Calculated properties

With DFT (r2SCAN), we obtain for TaNbC₂ (space group R3̄m) (-0.75% [11̄00] uniaxial strain) a calculated band gap of 0.00 eV. With MS2, we obtain for Sn₂GeSb (space group Cm) a calculated band gap of 0.00 eV. With DFT (PBEsol), we obtain for NaSbS₃ (space group R3c) a calculated band gap of 0.38 eV. Calculations on CrB-type CuZr (uniaxial ε_[001] = +3%, ε_⊥ = 0) with DFT (PBE) yield a calculated band gap of 0.00 eV. With HSE06@PBE, we obtain for sodium indate (space group R3̄m) a calculated band gap of 2.22 eV. In experiments on NaInO2 (rhombohedral delafossite, R-3m), the band gap is 3.9 eV (powder, diffuse reflectance spectroscopy). Calculations on Na3LiZn2S4 (space group Imm2) (+2.4% uniaxial strain along [100], other dimensions held) with DFT (PBE) yield a calculated band gap of 1.62 eV. Calculations on GaSb₂BN₄ (space group Pmm2) with r2SCAN+rVV10 yield a calculated band gap of 0.00 eV. With HSE06@PBE, we obtain for Ga5AlN6 (space group P3m1) (+2.4% biaxial strain in the (0001) plane) a calculated band gap of 3.16 eV. With DFT (PBEsol), we obtain for Zr₃TiO₈ (space group P4̄3m) a calculated band gap of 3.41 eV. With DFT (PBE), we obtain for Hf₃Mo₃C₂N₄ (space group P3̄m1) (P = 5 GPa) a calculated band gap of 0.00 eV. Calculations on SnZnO₂ (space group Pmma) with rVV10 yield a calculated band gap of 0.00 eV. With DFT (PBEsol), we obtain for K₄CrPtF₁₂ (space group R3̄m) a calculated band gap of 0.00 eV. Calculations on zinc-blende cuprous bromide with PBEsol+U yield a calculated band gap of 1.41 eV. When it is measured, the band gap is 3.0 eV. Calculations on CuPt-ordered InGaP₂ with hybrid DFT (HSE06) yield a calculated band gap of 1.36 eV. Experimentally, it has a band gap of 1.8 eV (CuPt-ordered, 298 K, spontaneously ordered sample, approximate value). Calculations on RbLuSbI (space group R3m) (P = 4 GPa) with revPBE yield a calculated band gap of 1.34 eV. With PBE0@PBE, we obtain for Mg2SnGeO6 (space group R3) (at 4 GPa) a calculated band gap of 5.86 eV.